Calculated properties

Q: What does r2SCAN give for L12 YAl$_3$?
A: The volume is 19.1 Å³/atom.

Task: estimate the r2SCAN result for TaAlB4 (P6/mmm).
Answer: volume 8.8 Å³/atom

Task: estimate the r2SCAN result for fluorite-type NiSi$_2$.
Answer: volume 13.0 Å³/atom
As measured, it has a volume of 13.17 Å³/atom (diffraction).

Task: estimate the r2SCAN+U result for LaWO$_4$ (P2/c, No. 13).
Answer: volume 13.7 Å³/atom